PtSSe, ultrathin sheet by DFT (r2SCAN) (remark: without LO-TO splitting) => highest phonon wavenumber at q = 0 (without LO–TO splitting) 324 cm⁻¹
NaTi2CP in P4mm by PET-OMAD-S (machine-learned potential) (remark: without LO-TO splitting) => highest phonon wavenumber at q = 0 (without LO–TO splitting) 583 cm⁻¹
HfSiO₄ (hafnium silicate) in #216, (111)-plane biaxial strain: +1% by DFT-PBE (remark: without LO-TO splitting) => highest phonon wavenumber at q = 0 (without LO–TO splitting) 1043 cm⁻¹ [observed: unstrained HfSiO4 (I41/amd): highest zone-centre phonon = 1022 cm⁻¹ (powder, Raman spectroscopy)]
WO₃ (tungsten trioxide) in #221, uniaxial strain ∥ [110]: -2% by vdW-DF-C09 (remark: without LO-TO splitting) => highest phonon wavenumber at q = 0 (without LO–TO splitting) 629 cm⁻¹
kyawthuite (bismuth antimonate), (001)-plane biaxial strain: +1% by DFT-PBEsol (remark: without LO-TO splitting) => highest phonon wavenumber at q = 0 (without LO–TO splitting) 734 cm⁻¹ [observed: unstrained BiSbO4 (C2/c): highest zone-centre phonon = 783 cm⁻¹ (powder, Raman)]
SrCaNb₂O₆ in #123 by SevenNet-0 (machine-learned potential) (remark: without LO-TO splitting) => highest phonon wavenumber at q = 0 (without LO–TO splitting) 659 cm⁻¹
SnPBr in #156 by rVV10 (remark: without LO-TO splitting) => highest phonon wavenumber at q = 0 (without LO–TO splitting) 289 cm⁻¹
In₃P₂Sb in #44 by PBE+D3(BJ) (remark: without LO-TO splitting) => highest phonon wavenumber at q = 0 (without LO–TO splitting) 318 cm⁻¹ [observed: In3P2Sb (alloy, F-43m): highest zone-centre phonon = 295 cm⁻¹ (film, room-temperature Raman scattering)]
Cd₅HgS₃Se₃ in #156 by Stillinger-Weber (force field) (remark: without LO-TO splitting) => highest phonon wavenumber at q = 0 (without LO–TO splitting) 370 cm⁻¹
ScYAl2N4 in P2/m by DFT-PBEsol (remark: without LO-TO splitting) => highest phonon wavenumber at q = 0 (without LO–TO splitting) 676 cm⁻¹
CsSr2AsI2 in P-6m2 by DFT-PBE (remark: without LO-TO splitting) => highest phonon wavenumber at q = 0 (without LO–TO splitting) 168 cm⁻¹
CdZnS₂ in #115 by DFT (LDA) (remark: without LO-TO splitting) => highest phonon wavenumber at q = 0 (without LO–TO splitting) 319 cm⁻¹
ScBi2FeO6 in R3 by PET-OMat-S (machine-learned potential) (remark: without LO-TO splitting) => highest phonon wavenumber at q = 0 (without LO–TO splitting) 633 cm⁻¹
ScAlN₂ in #12, +3% biaxial (001) strain at constant perpendicular cell length by DFT-PBEsol (remark: without LO-TO splitting) => highest phonon wavenumber at q = 0 (without LO–TO splitting) 674 cm⁻¹
YPdGe in #216 by DFT-PBE (remark: without LO-TO splitting) => highest phonon wavenumber at q = 0 (without LO–TO splitting) 173 cm⁻¹
wurtzite aluminum phosphide by DFT-PBE (remark: without LO-TO splitting) => highest phonon wavenumber at q = 0 (without LO–TO splitting) 426 cm⁻¹
GeSb₂Se₄ in #119 by PET-MAD-S 1.6 (machine-learned potential) (remark: without LO-TO splitting) => highest phonon wavenumber at q = 0 (without LO–TO splitting) 138 cm⁻¹
cubic perovskite cesium lead iodide, under 4 GPa pressure by PET-MAD-S 1.6+D3(BJ) (machine-learned potential) (remark: without LO-TO splitting) => highest phonon wavenumber at q = 0 (without LO–TO splitting) 145 cm⁻¹
TiO₂ (titanium dioxide) in #154, (112̄0)-plane biaxial strain: -2.4% by DFT-PBEsol (remark: without LO-TO splitting) => highest phonon wavenumber at q = 0 (without LO–TO splitting) 960 cm⁻¹ [observed: unstrained TiO2 (rutile, P42/mnm): highest zone-centre phonon = 826 cm⁻¹ (B2g, highest Raman-active mode)]
ilmenite-type ZnSiO3 in R-3 by rigid-ion Morse (force field) (remark: without LO-TO splitting) => highest phonon wavenumber at q = 0 (without LO–TO splitting) 922 cm⁻¹
antifluorite magnesium stannide in #225 by DFT-PBEsol (remark: without LO-TO splitting) => highest phonon wavenumber at q = 0 (without LO–TO splitting) 238 cm⁻¹ [observed: highest zone-centre phonon = 221 cm⁻¹ (antifluorite, ceramic, 300 K, Raman spectroscopy)]
Ti₂CN in #123 by SevenNet-0 (machine-learned potential) (remark: without LO-TO splitting) => highest phonon wavenumber at q = 0 (without LO–TO splitting) 542 cm⁻¹
CaSrTi₂O₆ in #99 by DFT-PBE (remark: without LO-TO splitting) => highest phonon wavenumber at q = 0 (without LO–TO splitting) 802 cm⁻¹
γ-triphosphorus pentanitride in #44, (001)-plane biaxial strain: -2.4% by DFT (LDA) (remark: without LO-TO splitting) => highest phonon wavenumber at q = 0 (without LO–TO splitting) 1193 cm⁻¹
Na2Bi2Te3Se in Imm2 by MACE-MPA-0 (machine-learned potential) (remark: without LO-TO splitting) => highest phonon wavenumber at q = 0 (without LO–TO splitting) 154 cm⁻¹
SiO₂ (silica) in #141 by DFT-PBEsol (remark: without LO-TO splitting) => highest phonon wavenumber at q = 0 (without LO–TO splitting) 923 cm⁻¹ [observed: SiO2 (P42/mnm): highest zone-centre phonon = 966.2 cm⁻¹ (Raman)]
Al₂Se₂ClBr in #25, (001)-plane biaxial strain: -1.2% by PBE+D3(BJ) (remark: without LO-TO splitting) => highest phonon wavenumber at q = 0 (without LO–TO splitting) 391 cm⁻¹
CaAgAs in P-62m, +0.8% biaxial strain in the (0001) plane by DFT-PBE (remark: without LO-TO splitting) => highest phonon wavenumber at q = 0 (without LO–TO splitting) 222 cm⁻¹
Na₄Cl₃Br in #139, +1.5% biaxial (100) strain at constant perpendicular cell length by DFT-PBE (remark: without LO-TO splitting) => highest phonon wavenumber at q = 0 (without LO–TO splitting) 182 cm⁻¹
Sr₆GeN₂S in #123 by DFT-PBEsol (remark: without LO-TO splitting) => highest phonon wavenumber at q = 0 (without LO–TO splitting) 426 cm⁻¹
ZrBeSi in #194, (112̄0)-plane biaxial strain: -1% by PET-MAD-S 1.6 (machine-learned potential) (remark: without LO-TO splitting) => highest phonon wavenumber at q = 0 (without LO–TO splitting) 707 cm⁻¹
YAlSi₂O₇ in #12 by MACE-MPA-0 (machine-learned potential) (remark: without LO-TO splitting) => highest phonon wavenumber at q = 0 (without LO–TO splitting) 985 cm⁻¹